Computed values

Experimentally, unstrained WS2 (P63/mmc) has a smallest direct gap of 1.97 eV (spectroscopic ellipsometry). hexagonal WS2 in P63/mmc (biaxial ε∥ = -3%, (0001) plane) was studied in LDA, where its theoretical smallest valence-to-conduction band gap at the same k-point equals 2.144 eV.

When SnO2 (P42/mnm) is measured, the band gap is 3.6 eV (n-type). Within GW (G₀W₀@PBE), rutile SnO2 in P42/mnm (biaxial ε∥ = +1.2%, (110) plane) is found to have a theoretical smallest valence-to-conduction band gap at the same k-point of 1.982 eV.